Calculated properties

We ran HSE on Y on the Sr site in Sr3Pt in #149 (sublattice concentration 1/18) and found that its density of states N(E) averaged over approximately EF ± 0.4 eV is 0.564 states/eV per atom.
When SrCaS2O8 in #164 is calculated with PBE0, the theoretical largest spacing between adjacent energy levels near the Fermi level is 7.914 eV and the theoretical HOMO-LUMO energy gap ΔEHL is 7.914 eV.
We ran r²SCAN on Cu2ZnSnS4 in I-42m and found that its second-order elastic constant C44 is 43.82 GPa, its Poisson's ratio (Voigt–Reuss–Hill average) is 0.319, its aggregate compressional wave velocity VP is 5.091 km/s, its polycrystalline transverse sound velocity is 2.624 km/s and its Debye temperature from elastic constants is 323.1 K. When Cu2ZnSnS4 (I-4) is measured, the Debye temperature is 302 K (single crystal, calorimetric, heat capacity below 7 K).
We ran GGA-PBEsol on a (001) slab of wolframite-type InVO4 (film 7.4 angstroms in thickness) and found that its specific surface energy is 1.08 J/m².
We ran HSE on CoNi5In2 in I4/mmm and found that its theoretical E_gap is 0.00 eV.
We ran GGA-PBEsol on a neutral missing La atom in La2NiZnO6 in #12 (40 atoms/cell) and found that its highest spin moment of any atom is 0.238 μ_B.
When Y3CuZn2 in P4/mmm is calculated with PET-OMAD-S (machine-learned potential), the Hill shear modulus is 31.11 GPa, the Young's modulus (Voigt–Reuss–Hill average) is 80.20 GPa, the second-order elastic constant C11 is 92.86 GPa, the second-order elastic constant C12 is 48.25 GPa, the second-order elastic constant C13 is 49.53 GPa and the second-order elastic constant C33 is 90.02 GPa.
When Ta3CuAu2Zn6 in #65 is calculated with BEEF-vdW, the theoretical E_gap is 0.00 eV.